DFT results

Crystal	Space group	System	Functional	Remark	Calculated VBM–CBM gap [eV]	experiment
PbHg2Te3	P-3m1	at 2 GPa	DFT-HSE06	-	0.00	-
ZrSe2	R3m	-	HSE06+D3(BJ)	-	0.22	ZrSe2 (P-3m1): optical gap = 1.2 eV (nominal composition, actually Se-deficient, optical measurements)
Cu3AgCd2Si2Se8	C2	-	SCAN	-	0.61	-
triclinic SrCu2PF8	P-1, triclinic	-	PBEsol+DMFT	-	0.00	-
monoclinic LuCoF5	C2/c, monoclinic	-	WC	-	0.22	-
tetragonal La2SbSe	P4/mmm, tetragonal	-	DFT-r2SCAN	-	0.00	-
orthorhombic La4SbTe3	Cmmm, orthorhombic	on the lattice of La4AsTe3	r²SCAN+SOC	-	0.00	-
tetragonal Nb2V2Si4As3P	I4mm, tetragonal	-	DFT-HSE06	-	0.00	-
triclinic C8H6N2O2Te4	P-1, triclinic	-3% biaxial strain in the (010) plane	DFT (LDA)	-	0.00	-
rhombohedral ordered Hg2Se0.5S0.5	R-3m, rhombohedral	-	TASK	-	0.00	-
orthorhombic BaSiO3	P212121, orthorhombic	-2.4% biaxial strain in the (100) plane	DFT-HSE06	-	6.46	-
KLiSn4Br10	I422	-	LAK	-	2.81	-
trigonal Sb4S3Se2Te	P3m1, trigonal	+1.5% uniaxial strain along [1-100]	rev-vdW-DF2	-	0.32	-
Zr3In2Ga	P4/mmm	-1.5% uniaxial strain along [100]	DFT-HSE06	-	0.00	-
inverse Heusler Fe2CoSi	-	+3% biaxial strain in the (001) plane	DFT-HSE06	-	0.00	-
YPt2Ge2	P4/nmm	at 12 GPa	r²SCAN-L	-	0.00	-
cubic Nb6GaGe	Pm-3, cubic	-	M06-SX	-	0.00	-
trigonal Cd4Zn2Se5Te	P3m1, trigonal	-	DFT-HSE06	-	0.77	-
C12H16HgN2S8	C2/m	-	rVV10	-	1.20	-
tetragonal PtO	P42/m, tetragonal	-	DFT-HSE06	doubtful	0.54	PtO (phase not stated): band gap = 1.3 eV (anodic passive film on the metal)
orthorhombic TaW3S4Se4	Imm2, orthorhombic	-	GFN1-xTB (tight binding)	-	0.00	-
tetragonal ScNbO4	P-4m2, tetragonal	-	DFT (LDA)	-	1.66	ScNbO4 (monoclinic wolframite-type, P2/c): band gap = 4.8 eV (powder, UV-vis diffuse reflectance)
cubic Sr2LuFeO6	Fm-3m, cubic	-1% biaxial strain in the (001) plane	DFT-r2SCAN	not the ground state	0.69	-
BaGaCuS3	Cmcm	-	r²SCANh	-	0.63	-